Simulation summary

When VWRh6B2 [Fm-3m] is calculated with r²SCAN, the formation energy is -0.08 eV/atom. When orthorhombic TlSnF3 [No. 63] is calculated with r2SCAN+rVV10, the formation energy is -2.25 eV/atom. When rhombohedral KSbF6 (potassium hexafluoroantimonate(V)) [No. 148] is calculated with r²SCAN, the formation energy is -2.78 eV/atom. When tetragonal LuSeF [No. 129] is calculated with r²SCAN, the volume is 16.9 Å³/atom. We ran DD-r2SCANH on orthorhombic SiHCl3 [No. 62] and found that its calculated band gap is 9.84 eV. When Ag2Se [P4212] is calculated with HISS, the calculated band gap by HISS is 0.90 eV and the calculated excess of the least direct gap over the band gap by HISS is 0.67 eV. Measurements on Ag2Se (P212121) find a band gap of 0.2 eV (polycrystal). We ran HSE06 on CsLaMgF6 [F-43m] and found that its volume is 18.6 Å³/atom. We ran r2SCAN+rVV10 on orthorhombic FeCrS3 [No. 62] and found that its formation energy is -0.74 eV/atom.